DFT results

Q: What does DFT-LDA give for CsLiCdSe2 (space group Cm)?
A: The mean electron effective mass is 0.20 electron masses.

Q: What does r2SCAN meta-GGA give for RbMgInTe2 (space group #67)?
A: The formation energy is -0.78 eV per atom.

Q: What does SevenNet-0 (machine-learned potential) give for HfSSe (space group #6) (remark: doubtful: it includes the strain energy of another functional's geometry)?
A: The formation energy is -1.46 eV per atom.

Experiment gives unstrained Mn3Sn (P63/mmc) a volume of 15.77 Å³/atom (diffraction).
Q: What does DFT (PBEsol) give for Mn3Sn (space group #225) (-1.5% uniaxial strain along [001]) (remark: not the ground state)?
A: The volume is 13.7 Å³ per atom.

Q: What does rev-vdW-DF2 give for CoTeBr (space group #11)?
A: The volume is 22.7 Å³ per atom.

Task: estimate the r2SCAN meta-GGA result for PdNi (space group #63) (spins ferromagnetic).
Answer: formation energy 0.06 eV per atom

Q: What does r2SCAN meta-GGA give for ZnAlSbSe (space group #160)?
A: The bulk modulus is 56 GPa.

Q: What does PBEsol+DMFT give for TaNiPt (space group #12)?
A: The largest lasting moment of a d shell in the paramagnet is 0.054 μB, the largest instantaneous moment of a d shell is 1.044 μB and the mass enhancement of the quasiparticles is 1.126.